Computed values

We ran DFT (PBEsol) on NiCr3C4 (Pmmm) and found that its net moment is 0.47 μB per atom.
Experimentally, unstrained Ta2O5 (Pmmm) has a volume of 12.73 Å³/atom (diffraction). We ran SevenNet-0 (machine-learned potential) on B-Ta$_{2}$O$_{5}$ (C2/c, No. 15) (biaxially strained by -1.2% in the (001) plane) and found that its volume is 12.3 Å³ per atom.
When Ge3C (R3m) (at 12 GPa) is calculated with DFT (PBE), the density of states at the Fermi level is 0.170 states/eV per atom and the mean Fermi velocity is 6.232 10⁵ m/s.
We ran DFT (PBE) on ordered PtSi$_{0.25}$Ge$_{0.75}$ (Pm, No. 6) and found that its density of states within about 0.2 eV of the Fermi level is 0.244 states/eV per atom.
Experimentally, InN (P63mc) has a = 3.533, c = 5.693 Å (hexagonal) and a density of 6.8 g/cm³ (298 K). When wurtzite InN is calculated with DFT-LDA, the lattice constant a is 3.508 Å, the lattice constant c is 5.670 Å, the density is 7.080 g/cm³ and the mean distance to the nearest neighbour is 2.139 Å.
We ran SevenNet-0 (machine-learned potential) on IrCo$_{3}$GeSi$_{3}$ (R3, No. 146) (uniaxially strained by +2% along [11$\bar{2}$0]) and found that its energy relative to the unstrained cell is 2.140 meV/atom and its uniaxial stress, positive in tension is 2.756 GPa.
In experiments on ZnTe (F-43m), the shear modulus is 23.5 GPa and the Young's modulus is 60 GPa (polycrystal, 298 K). When wurtzite ZnTe (P63mc) is calculated with PET-OMAD-S (machine-learned potential), the shear modulus (Hill average) is 23.25 GPa, the Young's modulus (Hill average) is 60.09 GPa, the elastic constant C11 is 81.66 GPa, the elastic constant C12 is 36.82 GPa, the elastic constant C13 is 25.94 GPa and the elastic constant C33 is 93.84 GPa.
In the lab, unstrained CrTe (NiAs type (B8), P63/mmc) shows a = 3.98, c = 6.21 Å. When NiAs-type CrTe (biaxially strained by -3% in the (0001) plane) is calculated with DFT (PBEsol), the lattice constant a is 3.908 Å, the lattice constant c is 6.076 Å, the density is 7.423 g/cm³, the mean distance to the nearest neighbour is 2.720 Å, the shortest distance from Cr to its first shell of neighbours is 2.720 Å and the longest distance from Cr to its first shell of neighbours is 3.038 Å.
Experimentally, MnAs (P63/mmc) has a formation enthalpy of -56.9 kJ/mol. We ran DFT (PBEsol) on MnAs (P6$_{3}$/mmc, No. 194) (input structure in space group P63/mmc) and found that its energy of formation is -0.21 eV per atom.
We ran PET-OMat-S (machine-learned potential) on ordered Hf$_{0.25}$Zr$_{0.75}$N (R$\bar{3}$m, No. 166) (uniaxially strained by -1.5% along [0001]) and found that its energy relative to the unstrained cell is 2.222 meV/atom and its uniaxial stress, positive in tension is -3.956 GPa.
Measurements on CuTaS3 (Pnma) find an optical gap of 1.0 eV (roughly, at an unstated temperature, by diffuse reflectance, on a powder). When CuTaS$_{3}$ (Pnma, No. 62) is calculated with WC, the calculated smallest direct gap is 0.478 eV.
We ran SevenNet-l3i5 (machine-learned potential) on PbSiCSn (P3m1, No. 156) and found that its lowest optical phonon at the zone centre (negative if imaginary) is 31.57 cm⁻¹.
When Ce$_{2}$AuO$_{4}$ (I4/mmm, No. 139) is calculated with WC (remark: doubtful: it includes the strain energy of another functional's geometry), the energy of formation is -2.37 eV per atom.
When Co2Ag2AlBi (P3m1) is calculated with SevenNet-l3i5 (machine-learned potential), the energy of formation is 0.03 eV per atom.
We ran PET-MAD-S 1.6 (machine-learned potential) on ThCu$_{2}$Si$_{2}$ (P4/nmm, No. 129) and found that its elastic constant C44 is 32.99 GPa, its Poisson's ratio (Hill average) is 0.340, its longitudinal speed of sound in a polycrystal is 4.570 km/s, its transverse speed of sound in a polycrystal is 2.252 km/s and its elastic Debye temperature is 295.8 K.
When MnFe$_{2}$Ga (I4/mmm, No. 139) (under biaxial strain of +2.25% in the (001) plane, other dimensions fixed) is calculated with DFT (PBEsol), the density of states within about 0.4 eV of the Fermi level is 0.920 states/eV per atom, the largest spin moment on one atom is 2.384 μB and the mean in-plane stress, positive in tension is 10.41 GPa.
We ran DFT (PBEsol) on Na2Zn2O3 (P21/c) (-3.6% biaxial strain in the (100) plane, other dimensions held) and found that its mean electron mass is 0.25 electron masses.
When Sc5Al2N7 (C2/m) (-1.5% biaxial strain in the (001) plane, other dimensions held) is calculated with DFT (PBEsol), the mean distance to the nearest neighbour is 2.117 Å, the shortest distance from N to its first shell of neighbours is 2.076 Å and the longest distance from N to its first shell of neighbours is 2.237 Å.
We ran rev-vdW-DF2 on MnSbS$_{3}$ (C2/m, No. 12) (remark: doubtful) and found that its mean electron mass is 0.70 electron masses.
We ran rev-vdW-DF2 on TlAl$_{2}$CSb (P4mm, No. 99) and found that its energy of formation is 0.29 eV per atom.
When a two-dimensional crystal of GeSe is calculated with DFT (PBE), the mean in-plane Young's modulus of the sheet is 31.40 N/m.
We ran BLYP on MgHf2O5 (Cmcm) (at 5 GPa) and found that its mean electron mass is 1.54 electron masses.
When MoPd$_{3}$Si$_{4}$ (Pm, No. 6) (at 8 gigapascals) is calculated with PET-OMat-S (machine-learned potential), the volume is 14.3 Å³ per atom.
When V5B2Si (I4/mcm) (+0.8% biaxial strain in the (100) plane) is calculated with DFT (r2SCAN), the calculated band gap is 0.00 eV.